| formula | space group | case | experiment | functional | remark | cell volume per atom [Å3/atom] |
|---|---|---|---|---|---|---|
| PdPtSi2 | Pmn21 | - | - | SevenNet-l3i5 (machine-learned potential) | - | 15.2 |
| FeNi3Al4 | No. 123 | -1.2% biaxial strain in the (100) plane | - | rev-vdW-DF2 | - | 11.7 |
| MgV2S4 | No. 12 | - | - | SevenNet-l3i5 (machine-learned potential) | - | 16.8 |
| ε-Bi2O3 | No. 56 | - | volume 17.62 Å³/atom (293 K, diffraction) | PBEsol | - | 17.6 |
| ZnSc2GeN4 | No. 82 | - | - | PET-MAD-S 1.6 (machine-learned potential) | - | 12.8 |
| MgAgCl3 | P-31m | -1.2% biaxial strain in the (11-20) plane | - | PBEsol | - | 22.2 |
| CuAsSe | Pnma | - | CuAsSe (Pbcn): volume 21.29 Å³/atom (diffraction) | r²SCAN+rVV10 | - | 21.1 |
| Ta2VMnCo2 | No. 12 | - | - | r²SCAN | doubtful | 13.4 |